First-principles data

NaSc(SeO3)2 (Pnma)
functional: r²SCAN
atomic volume: 14.3 Å³ per atom
experiment: volume 14.24 Å³/atom (298 K, diffraction)

Ti5Ge3 (P6_3/mcm)
functional: r²SCAN
formation energy per atom: -0.75 eV/atom
experiment: formation enthalpy -558.4 kJ/mol (powder, 298 K, Knudsen effusion mass spectrometry)

Lu2O2Te (I4/mmm)
functional: r²SCAN
ε_inf: 6.64
lowest zone-center optical phonon frequency: 55 cm⁻¹
frequency of the highest optical mode at the Γ point (LO–TO splitting included): 558 cm⁻¹

TaRuSi (Pnma)
functional: r²SCAN
magnetization M: 0.00 μ_B/atom

ordered K0.5Na0.5NbO3 (R3)
functional: DD-r2SCANH with spin-orbit coupling
energy by which the lowest direct gap exceeds the band gap with the DD-r2SCANH functional: 0.00 eV

HfH (R-3m)
functional: r²SCAN
density ρ: 11.86 g/cm^3
E_coh per atom: 4.74 eV/atom
density of states at the Fermi energy: 0.338 per eV per atom

CaAl2P2 (R-3m)
functional: r²SCAN
magnetization M: 0.00 μ_B/atom

gamma-LiAlO2
functional: r²SCAN
density ρ: 2.63 g/cm^3
energy above the lowest-energy combination of other phases: 11 meV atom⁻¹
E_coh per atom: 5.67 eV/atom
experiment: density 2.605 g/cm³ (γ)

K4Li3Be3(BF4)F12 (Cc)
functional: r2SCAN+rVV10
formation energy per atom: -3.31 eV/atom

Ir2Pt7B (R3m)
functional: r2SCANh
formation energy per atom: -0.07 eV/atom

Mo4PdP5 (P6_3/mmc)
functional: r²SCAN
atomic volume: 14.6 Å³ per atom

Li2CdGeO4 (I-4)
functional: HSE
computed E_g: 4.10 eV

BeV2O6 (C2)
functional: r2SCAN+rVV10
density ρ: 3.39 g/cm^3
energy above the lowest-energy combination of other phases: 33 meV atom⁻¹
E_coh per atom: 6.01 eV/atom

Bi(CO3)(OH) (Pna2_1)
functional: r²SCAN
formation energy per atom: -1.31 eV/atom

MgTi2CN2 (P-3m1)
functional: PBEsol, quasi-harmonic to first order
direction-averaged linear CTE at room temperature from PBEsol: 8.5 ppm/K
linear thermal expansivity α averaged from 300 K to 1000 K using the PBEsol functional: 10.3 ppm/K
thermodynamic Gruneisen parameter γ_th from PBEsol at room temperature: 1.85
thermal pressure coefficient αK_T at room temperature (PBEsol): 5.62 MPa/K

SbPSO7 (P1), species: H2O
functional: r2SCAN+rVV10
energy released on H2O uptake: 1.22 eV per molecule
first-step gravimetric H2O capacity: 6.1 %